DFT results

CdTa2O6 [Imm2] / DD-PBE0 / calculated band gap: 4.47 eV
CuO [P4_2/mmc], -0.8% strain applied along the [100] axis / HSE06 / calculated band gap: 0.00 eV
Au2InAlTe4 [I-4] / HSE12+SOC / calculated band gap: 0.62 eV
GaAl3N3P [Amm2], -1.5% uniaxial strain along [010], other dimensions held / mBJ / calculated band gap: 0.48 eV
alpha-GaN, under biaxial strain of +3% in the (10-10) plane / mBJ / calculated band gap: 2.64 eV [expt.: unstrained GaN (2H, P63mc): band gap 3.39 eV (300 K)]
GaAl3N4 [Amm2], -1% uniaxial strain along [100] / GW (G0W0 from HSE06) / calculated band gap: 4.91 eV [expt.: Al0.75Ga0.25N (alloy, wurtzite, P63mc): band gap 5.25 eV (film, 300 K, deep-UV photoluminescence)]
Ba3SnO4 [I4/mmm] / HISS (remark: doubtful) / calculated band gap: 0.26 eV
Pb4CdSTe4 [R-3m] / GW (G0W0 from r²SCAN) / calculated band gap: 0.92 eV
K2AlInO4 [P2/m] / HSE06 / calculated band gap: 4.40 eV
Fr4Na4Te3Se [I4mm], +1% strain applied along the [110] axis / HSE06 / calculated band gap: 2.39 eV
CsPbTlCl6 [P312], under biaxial strain of +2% in the (11-20) plane / PBEsol / calculated band gap: 2.04 eV
Ba2CaS3 [Immm], lattice fixed to that of Ba2SrS3 / HSE06 / calculated band gap: 3.17 eV
Ca2TaN3 [C2/c] / r²SCAN+SOC / calculated band gap: 1.62 eV
Hf3N4 [C2/m], under biaxial strain of -2.25% in the (001) plane / vdW-DF-cx / calculated band gap: 0.88 eV [expt.: unstrained Hf3N4 (I-43d): band gap 1.8 eV (at an unstated temperature, by x-ray absorption and emission)]
MgSiPSb [I212121], on the lattice of MgSiPAs / DD-r²SCANH / calculated band gap: 1.18 eV
CdN6 [C2] / r2SCAN / calculated band gap: 2.67 eV
Rb2NaInF6 [I4/m], +2.4% biaxial strain in the (110) plane / HSE06 / calculated band gap: 7.61 eV
Ca2AgO6I [R3], +3% strain applied along the [1-100] axis / PBEsol / calculated band gap: 1.19 eV
cubic BAs [F-43m], +1.6% uniaxial strain along [110], other dimensions held / r2SCAN / calculated band gap: 1.25 eV [expt.: unstrained BAs (F-43m): band gap 1.8 eV (approximate value)]
Hf2VMo2 [R-3m], +2.4% strain applied along the [11-20] axis / AM05 / calculated band gap: 0.00 eV
HfAuAl [F-43m], +1% biaxial strain in the (001) plane, other dimensions held / PBEsol / calculated band gap: 0.58 eV
YPdGe2 [R-3m] / PBEsol / calculated band gap: 0.00 eV
NbRuPt2 [P4/mmm] / HISS+SOC / calculated band gap: 0.00 eV
ScFePt2 [C2/m] / PBEsol+SOC / calculated band gap: 0.00 eV